Calculated properties

Compound; Symmetry; Theory; Volume per atom [Å^3/atom]; measured
ScMnCu4; F-43m; LDA; 13; -
orthorhombic calcium metagermanate perovskite; -; HSE06; 10; volume = 10.32 Å³/atom (diffraction)